[HSE06@PBE] Al2InPAs2 (No. 44): calculated band gap = 2.0 eV
[rev-vdW-DF2] Sn3BaO4 (No. 8): electron band mass = 0.50 m₀
[r2SCAN+D3(BJ)] NbF5 (niobium(V) fluoride) (No. 87): unit cell dimension c = 4.057 Å, mass per unit volume = 3.800 g/cm3, mean nearest-neighbour (NN) spacing = 1.890 Å; vs experiment: NbF5 (monoclinic, C2/m): density = 3.54 g/cm³ (single crystal)
[GGA-PBE] SnPSe3 (No. 14): atomic volume = 27 Å³/atom; vs experiment: volume = 25.25 Å³/atom (diffraction)
[DFT-LDA] Co3NiSi8 (No. 65) (remark: doubtful: it includes the strain energy of another functional's geometry): formation energy from the elements = -0.6 eV per atom
[LAK] pyrochlore Bi2Sn2O7 (Fd-3m): atomic volume = 14 Å³/atom
[PET-MAD-S 1.6 (machine-learned potential)] Nb2S5 (Pbam): minimum optical phonon frequency ω_min at the Γ point (imaginary modes negative) = -33.68 1/cm
[GGA-PBE] Fe17SmDy (No. 160): formation energy from the elements = 0.0 eV per atom
[PET-OMat-S (machine-learned potential)] Al5Ni3Co2 (No. 65): VRH shear modulus G = 73.74 GPa, E_VRH = 192.3 GPa
[GFN1-xTB (tight binding)] MoW2S3Se3 (No. 8), (001) in-plane biaxial strain of +1.6%: atomic volume = 18 Å³/atom
[PET-OMat-S (machine-learned potential)] L12 CuAu3, (001) in-plane biaxial strain of +1.5%: strain energy = 1.355 meV atom⁻¹, average in-plane stress (σxx + σyy)/2 (tensile > 0) = 0.881 GPa
[r2SCAN meta-GGA] HfSc2MgO6 (No. 164): electron band mass = 0.97 m₀
[GFN1-xTB (tight binding)] ordered Ge0.1875Si0.8125 (No. 8), uniaxial strain ε = +1% along [100]: atomic volume = 22 Å³/atom
[GGA-PBE] ordered Sc0.5In0.5N (No. 166), P = 6 GPa: atomic volume = 12 Å³/atom
[GGA-PBEsol] Rb2HgF4 (I4/mmm): formation energy from the elements = -2.2 eV per atom
[PBE+D3(BJ)] ordered Na0.5Li0.5Se (No. 187): electron band mass = 0.23 m₀
[AM05] Li3N (trilithium nitride) (No. 191), (0001) in-plane biaxial strain of +1%: atomic volume = 12 Å³/atom; vs experiment: unstrained Li3N (P6/mmm): volume = 11.36 Å³/atom (diffraction)
[HSEsol] PbSnS2 (No. 166) (remark: doubtful: the step to a band edge, which was taken from another method's bands, may not hold here): calculated band gap = 0.0 eV; vs experiment: PbSnS2 (Pnma): optical gap = 1.05 eV
[PBE+U] Ru2Eu2Mg (No. 127): atomic volume = 24 Å³/atom
[revTPSS] La3Si2N3O4 (Immm), +0.75% biaxial strain in the (001) plane: hole conductivity effective mass (directional harmonic mean) = 0.925 m₀
[PET-MAD-S 1.6 (machine-learned potential)] Zr2Si3C5 (No. 160): formation energy from the elements = -0.1 eV per atom
[HSEsol] Sc2YN3 (No. 71), uniaxial strain ε = +1% along [100]: calculated band gap = 0.8 eV
[BLYP] merenskyite (palladium ditelluride) (remark: without LO-TO splitting): top zone-centre optical mode = 160 1/cm
[BLYP] Rb2PbCl6 (rubidium hexachloroplumbate(IV)) (No. 225): Poisson's ratio νH in the Hill approximation = 0.319, longitudinal sound velocity vl (polycrystalline) = 2.002 km s⁻¹, shear sound speed (polycrystalline) = 1.033 km s⁻¹, ΘD (elastic) = 105.5 K
[GGA-PBEsol] Ag5PS4Cl2 (No. 38), uniaxial strain ε = +1% along [001] (remark: doubtful): hole conductivity effective mass (directional harmonic mean) = 1.441 m₀
[PBE+D3(BJ)] γ-gallium monoselenide (No. 160), (0001) in-plane biaxial strain of +1%: minimum optical phonon frequency ω_min at the Γ point (imaginary modes negative) = 55.13 1/cm
[GGA-PBEsol] MoV4Ti (No. 216), uniaxial strain ε = +1.6% along [001]: mean density of states in a window of roughly ±0.2 eV centred on EF = 1.339 states/eV per atom, strain energy = 1.050 meV atom⁻¹, longitudinal stress in uniaxial tension (+) or compression (−) = 1.827 GPa
[PBE+D3(BJ)] AgNaO (No. 131) (remark: doubtful: it includes the strain energy of another functional's geometry): relative energy E_rel (reference: F-43m ordering) = -13.47 meV atom⁻¹
[GGA-PBEsol] In3Ga3N4As2 (Cm), +1% biaxial strain in the (001) plane: longest Ga–X distance (X = first-shell neighbor) = 2.340 Å, out-of-plane strain normal to (001) = -1.009 %
[GGA-PBEsol] NiTi2HfSi4 (No. 6), (100) in-plane biaxial strain of +0.75%: mean density of states in a window of roughly ±0.2 eV centred on EF = 0.581 states/eV per atom, strain energy = 1.075 meV atom⁻¹, average in-plane stress (σxx + σyy)/2 (tensile > 0) = 1.708 GPa
[GGA-PBEsol] α-cristobalite silicon(IV) oxide (No. 92), uniaxial strain ε = +1% along [001]: mean lateral strain ε_lat = 0.139 %
[EAM (force field)] Ni7Pd (No. 12): VRH shear modulus G = 74.53 GPa, E_VRH = 195.8 GPa